{"formula": "ice XI (H₂O)", "xc": "r²SCAN+D3(BJ)", "formation energy per atom [eV atom⁻¹]": -1.08, "experimental value": "H2O (ice I (hexagonal), P63/mmc): formation enthalpy -292.72 kJ/mol (273 K)"}
{"formula": "Al1 Bi2 Fe1 O6", "sg": "P4/mmm", "xc": "SCAN", "remark": "doubtful: it includes the strain energy of another functional's geometry", "formation energy per atom [eV atom⁻¹]": -1.72}
{"formula": "Co3 Ni1", "sg": "P2/m", "xc": "DFT (r2SCAN)", "remark": "doubtful: it includes the strain energy of another functional's geometry", "formation energy per atom [eV atom⁻¹]": -0.01}
{"formula": "Ga1 Ge1 In10", "sg": "C2", "xc": "DFT (PBEsol)", "remark": "doubtful: it includes the strain energy of another functional's geometry", "formation energy per atom [eV atom⁻¹]": 0.07}
{"formula": "N4 Ta1 W3", "sg": "Amm2", "xc": "BLYP", "formation energy per atom [eV atom⁻¹]": -0.51}
{"formula": "S4 Se1 Zn5", "sg": "Cm", "xc": "DFT (PBEsol)", "formation energy per atom [eV atom⁻¹]": -0.78}
{"formula": "Ba1 Cd1 F4", "sg": "P4/mmm", "xc": "DFT (PBE)", "formation energy per atom [eV atom⁻¹]": -2.98}
{"formula": "Hf2 O8 Sn1 Zr1", "sg": "I-42m", "xc": "DFT (PBE)", "formation energy per atom [eV atom⁻¹]": -2.92}
{"formula": "cubic Laves phase YCo₂", "xc": "DFT (PBEsol)", "formation energy per atom [eV atom⁻¹]": -0.19}
{"formula": "Al1 Ga2 N3", "sg": "P3m1", "xc": "PBE+D3(BJ)", "remark": "doubtful: it includes the strain energy of another functional's geometry", "formation energy per atom [eV atom⁻¹]": -0.78}
{"formula": "O2 Pb1 Zn1", "sg": "P4mm", "xc": "rev-vdW-DF2", "formation energy per atom [eV atom⁻¹]": -1.18}
{"formula": "B1 O3 P1 Pb3", "sg": "P6₃/mmc", "xc": "optB86b-vdW", "remark": "doubtful: it includes the strain energy of another functional's geometry", "formation energy per atom [eV atom⁻¹]": -1.25}
{"formula": "Ag3 Nb1 S4", "sg": "P-43m", "xc": "DFT (LDA)", "formation energy per atom [eV atom⁻¹]": -0.52}
{"formula": "As5 In8 P3", "sg": "Pm", "case": "Pm order with 50% unlike pairs", "xc": "MACE-MPA-0 (machine-learned potential)", "formation energy per atom [eV atom⁻¹]": -0.24}
{"formula": "Ge1 Si1 W1", "sg": "Pm", "xc": "DFT (r2SCAN)", "remark": "doubtful: it includes the strain energy of another functional's geometry", "formation energy per atom [eV atom⁻¹]": -0.06}
{"formula": "Lu1 S1", "sg": "P6₃/mmc", "xc": "DFT (PBE)", "formation energy per atom [eV atom⁻¹]": -1.77, "experimental value": "Lu1 S1 (Fm-3m): formation enthalpy -416.6 kJ/mol (powder, 298 K, Knudsen effusion mass spectrometry with Gibbs-Duhem integration)"}
{"formula": "As1 Bi1 S1 Te2", "sg": "R3m", "xc": "MACE-MPA-0+D3(BJ) (machine-learned potential)", "formation energy per atom [eV atom⁻¹]": -0.18}
{"formula": "Ag1 Cl6 Cs2 Y1", "sg": "Fm-3m", "xc": "DFT (PBEsol)", "formation energy per atom [eV atom⁻¹]": -1.90}
{"formula": "C1 N5 Zr6", "sg": "P2/m", "xc": "SCAN", "remark": "doubtful: it includes the strain energy of another functional's geometry", "formation energy per atom [eV atom⁻¹]": -1.87}
{"formula": "In2 S1 Se1", "sg": "Cm", "case": "Cm order with 50% unlike pairs", "xc": "PET-OMat-S (machine-learned potential)", "remark": "doubtful: it includes the strain energy of another functional's geometry", "formation energy per atom [eV atom⁻¹]": -0.52}
{"formula": "Fe3 Ge1 O1 S4", "sg": "P-6m2", "xc": "DFT (PBE)", "formation energy per atom [eV atom⁻¹]": -0.22}
{"formula": "MgGeAs2", "sg": "Pna21", "xc": "DFT (r2SCAN)", "formation energy per atom [eV atom⁻¹]": -0.36}
{"formula": "Cd1 Se2 Zn1", "sg": "P3m1", "xc": "AM05", "formation energy per atom [eV atom⁻¹]": -0.55}
{"formula": "Mo5Ag2", "sg": "Fmmm", "xc": "PET-OMat-S (machine-learned potential)", "formation energy per atom [eV atom⁻¹]": 0.29}